First-principles data

With HSE06 hybrid DFT, we obtain for Cs2GeBr6 (space group Fm-3m) a computed direct band gap of 1.79 eV.
Calculations on NaMnSi2O6 clinopyroxene with r2SCAN meta-GGA yield a computed direct band gap of 1.01 eV.
Calculations on Cr2Se2Br (space group Pnma) with r2SCAN meta-GGA yield a computed direct band gap of 0.11 eV.
With HSE06 hybrid DFT, we obtain for Na2PdC2 (space group Immm) a computed direct band gap of 1.89 eV. In experiments on Na2PdC2 (P-3m1), the smallest direct gap is 2.09 eV (powder, diffuse reflectance).
With HSE06 hybrid DFT, we obtain for ordered W0.25Mo0.75O3 (space group Cm) a computed direct band gap of 3.08 eV.
With HSE06 hybrid DFT, we obtain for HgPt2Se3 (space group R-3m) a computed direct band gap of 0.85 eV.
Calculations on Ba2NCl (space group R-3m) with r2SCAN meta-GGA yield a computed direct band gap of 1.26 eV.
With r2SCAN+rVV10, we obtain for (Se8)(SCl2)2 (space group P1) a computed direct band gap of 1.79 eV.